{"formula": "Zn3Al2S6", "sg": "R3", "xc": "HSE06", "computed band gap [eV]": 3.7}
{"formula": "Cu2Sb-type MnAlGe", "sg": "P4/nmm", "xc": "r2SCAN", "V/N [Å³ per atom]": 15, "experimental value": "volume = 15.15 Å³/atom (diffraction)"}
{"formula": "Ba2Zn7F18", "sg": "P-1", "xc": "r2SCAN", "magnetic moment [μB per atom]": 0.0}
{"formula": "Cu2MnSiS4", "sg": "Pmn21", "xc": "r²SCAN, with PBEsol+U's ε∞", "static dielectric constant": 9}
{"formula": "CuZn2GaS4", "sg": "I-42m", "xc": "Boltzmann equation in r²SCAN", "off-diagonal share of the lattice thermal conductivity at room temperature from r2SCAN Boltzmann transport [%]": 1.34, "κL,max/κL,min (r2SCAN, 300 K)": 1.06, "lattice thermal conductivity along the least conductive direction at room temperature (r2SCAN) [W m⁻¹ K⁻¹]": 15.87, "mode-averaged phonon linewidth normalized by frequency at room temperature with the r2SCAN meta-GGA [%]": 2.3, "r2SCAN BTE lattice thermal conductivity at room temperature, averaged over x, y and z [W m⁻¹ K⁻¹]": 16.18}
{"formula": "InAl(BO3)2", "sg": "R-3", "xc": "HSEsol", "formation energy [eV/atom]": -2.6}
{"formula": "SrAs2O6", "sg": "P-31m", "xc": "evGW0", "computed band gap [eV]": 7.0}
{"formula": "aragonite CaCO3", "xc": "Boltzmann equation in the hybrid HSE06", "HSE06 average phonon linewidth-to-frequency ratio at room temperature [%]": 11.4}
{"formula": "Ba2P2Se6", "sg": "P21/c", "xc": "a fit to the RPA's screening (on r²SCAN's bands)", "screening parameter μ [Å⁻¹]": 1.19}
{"formula": "Cu2MgSiTe4", "sg": "I-42m", "xc": "PBEsol, with HSE06's band energies", "share of electron resistivity from LA and TA phonon scattering (nearest 5%) [%]": 5, "electron momentum relaxation time [fs]": 67, "mobility of electrons along the most favourable axis, calculated with full matrix elements [cm²/(V s)]": 330, "magnitude of the Seebeck coefficient at an electron concentration of 10¹⁸ cm⁻³ in that model [uV/K]": 390, "electron density-of-states effective mass (HSE06) [m0]": 0.65, "ab-plane electron mobility μe for tetragonal, trigonal or hexagonal symmetry [cm²/(V s)]": 330}
{"formula": "Ti2VO4", "sg": "C2/c", "case": "double counting: following, bands: r2scan, kelvin: 600, wavelength: 633", "xc": "r²SCAN+DMFT at 600 K with no U on the anions", "remark": "as a metal, which may be false", "paramagnetic-phase gap from DMFT optics [eV]": 0.0, "DMFT-calculated reflectivity R at λ = 633 nm [%]": 18, "DMFT-calculated linear absorption coefficient for 633 nm light [per μm]": 19.6, "conductivity spectral weight from 0 to 0.5 eV in DMFT, normalised to its band-theory value [%]": 33, "DMFT-calculated solar-weighted absorptance of the optically smooth metal [%]": 74, "DMFT-calculated visible light transmission (VLT) through a 10 nm metal layer [%]": 74}
{"formula": "LiRh2Sb", "sg": "Fm-3m", "xc": "r²SCAN+rVV10", "bulk modulus B [GPa]": 172}
{"formula": "Sc3MgO", "sg": "Pm-3m", "case": "(111) surface", "xc": "r2SCAN", "surface energy σ [J/m2]": 1.4}
{"formula": "SmAgO2", "sg": "R-3m", "xc": "r2SCAN", "κL along a at room temperature (BTE, r2SCAN) [W m⁻¹ K⁻¹]": 8.36, "lattice thermal cond. κ_latt ∥ b (T = 300 K, r2SCAN, Boltzmann eq.) [W m⁻¹ K⁻¹]": 8.36, "lattice thermal conductivity along the c axis at room temperature (BTE, r2SCAN) [W m⁻¹ K⁻¹]": 8.14, "phonon mean free path at which the normalized cumulative κL reaches 0.5 (BTE with r2SCAN, T = 300 K) [nm]": 23.5, "isotopically pure average lattice thermal conductivity at room temperature (r2SCAN, BTE) [W m⁻¹ K⁻¹]": 8.42, "four-phonon scattering rate of heat-carrying phonons normalized to their total rate at room temperature (Boltzmann equation, r2SCAN functional) [%]": 23.8}
{"formula": "Cs2MnF5", "sg": "P4/mmm", "xc": "r2SCAN", "formation energy [eV/atom]": -3.0}
{"formula": "Y5BS4", "sg": "I4/m", "xc": "r2SCAN", "bulk modulus B [GPa]": 92}